Simulation summary

Formula & Symmetry & Theory & Formation energy from the elements [eV per atom] & experimental value \\
\hline
Ruddlesden–Popper Li$_2$SrNb$_2$O$_7$ & Cmcm & DFT (r2SCAN) & -2.92 & - \\
Al$_2$Sn$_4$O$_{11}$ & P-1 & r2SCAN+rVV10 & -2.23 & - \\
ScInO3 & P63/mmc & DFT (r2SCAN) & -2.69 & - \\
Tl$_6$WO$_{12}$ & R-3 & hybrid DFT (HSE06) & -0.90 & - \\
Al2O3 & Pbcn & r2SCAN+rVV10 & -3.27 & Al2O3 (α, R-3c): formation enthalpy -1675.7 kJ/mol \\
GaSnBi & I4mm & r2SCAN+rVV10 & 0.18 & - \\
Mg$_2$V$_4$O$_9$ & C2/c & DFT (r2SCAN) & -2.74 & - \\
B2 ZrRu & Pm-3m & DFT (r2SCAN) & -0.73 & formation enthalpy -137 kJ/mol, or -0.712 eV/atom (calorimetry) \\
ordered Sn$_{0.5}$Ge$_{0.5}$Se & R3m & vdW-DF-cx & -0.34 & - \\
Ca3SbBO3 & P63/mmc & DFT (r2SCAN) & -2.60 & - \\
PbMn$_2$O$_6$ & P-31m & r2SCAN+U & -1.61 & - \\
CrZrO$_4$ & I4$_1$/amd & r2SCAN+U & -2.70 & - \\
Mo$_{12}$NiSi$_3$ & Pmmm & DFT (r2SCAN) & -0.24 & - \\
Cu$_2$CdGeTe$_3$S & Cm & hybrid DFT (HSE06) & -0.34 & - \\
LuNiAl$_2$ & Cmcm & DFT (r2SCAN) & -0.68 & - \\
Cu2BeSiTe4 & I-42m & HSEsol & -0.25 & - \\
Sc$_2$TiN$_3$ & P-3m1 & DFT (r2SCAN) & -2.10 & - \\
MgPt$_3$O$_6$ & Cmmm & hybrid DFT (HSE06) & -1.00 & - \\
Nb$_2$CuAl$_3$ & R-3m & r2SCAN+rVV10 & -0.48 & - \\
ordered Mg$_{0.5}$Cd$_{0.5}$Te & P-4m2 & HSEsol & -0.78 & - \\
ordered Cd$_{0.8}$Zn$_{0.2}$Se & R3m & DFT (r2SCAN) & -0.76 & - \\
L12 triiron aluminide & Pm-3m & DFT (r2SCAN) & -0.17 & Fe3Al (Fm-3m): formation enthalpy -78 kJ/mol (assessed experimental data) \\
KGa$_3$ & I-4m2 & r2SCAN+rVV10 & -0.23 & - \\
beta-lanthanum scandium borate & R32 & r2SCAN+U & -3.38 & - \\
ordered Sc$_{0.25}$Ga$_{0.75}$N & Cm & DFT (r2SCAN) & -0.90 & - \\
rhombohedral K1 P3 Zn4 & R-3m & DFT (r2SCAN) & -0.41 & - \\
GdIrIn & P-62m & DFT (r2SCAN) & -0.77 & - \\
lithium indium diselenide (LiInSe$_2$) & Pna2$_1$ & r2SCANh & -1.09 & - \\
double perovskite YNMO & - & DFT (r2SCAN) & -2.86 & - \\
perovskite potassium tantalate & - & hybrid DFT (HSE06) & -2.74 & formation enthalpy -1408 kJ/mol, or -2.919 eV/atom (perovskite, powder, calorimetry) \\
KPd$_2$O$_3$ & R-3m & hybrid DFT (HSE06) & -0.83 & - \\
CuNi$_3$O$_6$ & P-1 & r2SCANh & -0.98 & - \\